r2SCAN meta-GGA gives TaW$_3$Ag [Cm] (under uniaxial strain of -2% in the [001] direction) a maximum first-shell Ag–neighbour separation r$_{max}$ of 3.233 Å and a ⟨ε$_⊥$⟩ of 0.564 %.
LAK predicts that cubic aluminum phosphide (under uniaxial strain of -1.5% in the [001] direction) has a volume per atom of 20.6 Å^3/atom.
DFT (PBEsol) predicts that CdZnSi$_4$O$_{10}$ [Amm2] has an average electron effective mass of 0.40 m0.
r2SCAN+D3(BJ) predicts that delta-MoN [P63mc] has a volume per atom of 10.0 Å^3/atom. Experiment gives it a volume of 10.01 Å³/atom (diffraction).
DFT (PBEsol) predicts that NaBaBi [P$\bar{6}$2m] (+1.5% isotropic strain within the (0001) plane) has a volume per atom of 36.7 Å^3/atom. In experiments on unstrained NaBaBi (P-62m), the volume is 36.16 Å³/atom (diffraction).
DFT-LDA gives VPtTe$_4$ [P2/m] (-1% isotropic strain within the (001) plane) an average DOS within approximately ±0.2 eV of the Fermi level of 0.636 states/eV per atom, a spin polarisation in the vicinity of the Fermi level of 49.80 % and a maximum spin magnetic moment on a single atom of 1.570 μB.
DFT (PBE) gives AuCd-type MoPt (remark: doubtful: it includes the strain energy of another functional's geometry) a formation energy from the elements of -0.32 eV/atom.
DFT (PBEsol) gives NbWSe$_4$ [Cmmm] a lattice parameter a of 8.790 Å, a b of 8.858 Å, a cell parameter along the c axis of 3.345 Å, a calculated density of 7.557 g/cc and a mean nearest-neighbor separation of 2.501 Å.
DFT-LDA predicts that Mo3ReS8 [Pmm2] ((010)-plane biaxial strain: -3%, cell clamped out of plane) has an average DOS within approximately ±0.4 eV of the Fermi level of 0.226 states/eV per atom.
DFT-LDA gives HfNbV$_2$O$_8$ [C2/m] (FM) a maximum spin magnetic moment on a single atom of 1.326 μB.
DFT (PBE) gives Mg2WGeO6 [R3] (remark: doubtful) an average electron effective mass of 4.31 m0.
DFT (PBE) predicts that Sn (tin) [Pm$\bar{3}$m] has a Poisson's ratio (Hill) of 0.368. As measured, Sn (I41/amd) has a Poisson's ratio of 0.36.
DFT (PBEsol) gives NiPdIn$_2$ [C2/m] a mean Pd-site bond distance (CN = 10) of 2.712 Å.
MACE-MPA-0 (machine-learned potential) gives BeZnS$_2$ [R3m] (+1% isotropic strain within the (0001) plane) a volume per atom of 17.6 Å^3/atom.
DFT (PBEsol) gives an atomically thin sheet of ordered PtSe$_{1.5}$S$_{0.5}$ an electron affinity of 4.39 eV.
DFT (PBEsol) gives HfZrO4 [Pmmn] (at 8 GPa) a theoretical minimum direct band gap of 4.216 eV.
DFT (PBEsol) predicts that ordered Si$_{0.5}$Ge$_{0.5}$ [I$\bar{4}$m2] (remark: doubtful) has a mean nearest-neighbor separation of 2.570 Å.
DFT (PBEsol) gives B2AsSb [R3m] (+2% uniaxial strain along [0001]) an E(ε) − E(0) of 5.213 meV atom⁻¹ and a uniaxial stress σ (positive in tension) of 5.415 GPa.
BLYP predicts that ordered Sn$_{0.5}$Si$_{0.5}$O$_2$ [Cmmm] (using the TiSiO$_4$ cell parameters) (remark: without LO-TO splitting) has a highest optical phonon frequency at Γ of 891 cm^-1.
DFT (PBE) gives CdSc$_2$Te$_4$ [I$\bar{4}$] (uniaxial [001] strain of -4.5%, laterally clamped) (remark: doubtful) a hole effective mass m$_h$* harmonically averaged over directions of 1.790 m0.
rVV10 predicts that an atomically thin sheet of PbGeSe$_2$Te has a formation energy from the elements of -0.04 eV/atom.
DFT (PBEsol) predicts that Ti3Co3Ge2Si [P-6] (+1.5% biaxial strain in the (10-10) plane, other dimensions held) has a theoretical E$_g$ of 0.00 eV.
DFT (PBE) gives FeCoMnNi [Pmmm] (using the FeCoPtNi cell parameters) a magnetic moment of 1.82 Bohr magnetons per atom. Experimentally, unstrained FeCoMnNi (fcc, Fm-3m) has a saturation moment per atom of 0.19 μB (as-cast, not at 0 K).
DFT (PBE) gives Pd$_5$NiTe$_6$ [P$\bar{3}$m1] (uniaxial [0001] strain of -2.25%, laterally clamped) an average DOS within approximately ±0.4 eV of the Fermi level of 0.571 states/eV per atom, an E(ε) − E(0) of 5.160 meV atom⁻¹ and a uniaxial stress σ (positive in tension) of -3.545 GPa.
B3PW91 predicts that InS (indium monosulfide) [P$\bar{6}$m2] ((0001)-plane biaxial strain: +3%, cell clamped out of plane) has a theoretical E$_g$ of 1.41 eV. Experiment gives unstrained InS (Pnnm) a band gap of 1.9 eV (single crystal, 300 K, optical measurements).
DFT (PBE) predicts that Al2PAs [R-3m] (-1% biaxial strain in the (0001) plane) has an ε$_{zz}$ (z normal to the (0001) plane) of 0.817 %.
DFT (PBEsol) predicts that Au$_2$Zn [Fd$\bar{3}$m] has a formation energy from the elements of 0.14 eV/atom.
mBJ gives Sr$_3$HfTi$_2$O$_9$ [P$\bar{3}$m1] a hole effective mass m$_h$* harmonically averaged over directions of 1.396 m0.
PET-OMat-S (machine-learned potential) gives rock-salt magnesium oxide a Voigt–Reuss–Hill shear modulus of 116.6 GPa, a Young's modulus E in the Hill approximation of 278.7 GPa, an elastic stiffness c11 of 271.6 GPa, an elastic stiffness c12 of 93.17 GPa, an elastic stiffness c44 of 139.4 GPa and a Poisson's ratio (Hill) of 0.196. In experiments on it, the shear modulus is 130.3 GPa (periclase, 298 K, isotropic average), the Young's modulus is 310 GPa (ceramic, typical value), the C11 is 297.8 GPa (single crystal, 300 K), the C12 is 95 GPa (cubic, single crystal, 298 K), the C44 is 148 GPa (single crystal, 298 K, adiabatic) and the Poisson's ratio is 0.18 (295 K, Voigt-Reuss-Hill average of measured elastic constants).
DFT (PBEsol) predicts that CdHgZn$_6$S$_8$ [P3m1] has a lattice parameter a of 3.857 Å, a cell parameter along the c axis of 25.59 Å, a calculated density of 4.846 g/cc and a mean nearest-neighbor separation of 2.351 Å.
DFT-LDA predicts that rock-salt yttrium bismuthide [Fm$\bar{3}$m] has a volume per atom of 29.5 Å^3/atom.
DFT (PBEsol) gives CaBi$_2$Pb [P4/mmm] (remark: without LO-TO splitting) a highest optical phonon frequency at Γ of 147 cm^-1.